DFT results

| Crystal | Space group | Functional | Result | measured |
|---|---|---|---|---|
| zircon-type HfSiO4 | - | DFT (PBEsol) | modulus of rigidity (Hill average) 111.0 GPa; aggregate Young's modulus Y (VRH) 287.8 GPa; C11 441.3 GPa; C12 73.41 GPa; C13 152.9 GPa | Young's modulus 297 GPa (powder, nanoindentation) |
| Ta3B2S | P63/mmc | MACE-MPA-0 (machine-learned potential) | modulus of rigidity (Hill average) 134.0 GPa; aggregate Young's modulus Y (VRH) 338.9 GPa; C11 411.9 GPa; C12 138.9 GPa; C13 179.3 GPa; C33 340.7 GPa | - |
| CdHg3Se3Te | Cm, no. 8 | Stillinger-Weber (force field) | modulus of rigidity (Hill average) 19.30 GPa; aggregate Young's modulus Y (VRH) 51.19 GPa; max. Γ phonon freq. (computed cell) 227.6 1/cm; Poisson's ratio (Voigt–Reuss–Hill average) 0.326; polycrystalline longitudinal sound velocity 3.135 km s⁻¹; polycrystalline transverse sound velocity 1.593 km s⁻¹ | - |
| LuZnAl | Imma | DFT (PBEsol) | modulus of rigidity (Hill average) 57.02 GPa; aggregate Young's modulus Y (VRH) 140.1 GPa; free-carrier plasma energy averaged over all directions 5.069 eV; direction-averaged ρλ 11.39 10⁻¹⁶ Ω m²; Poisson's ratio (Voigt–Reuss–Hill average) 0.229; polycrystalline longitudinal sound velocity 4.449 km s⁻¹ | - |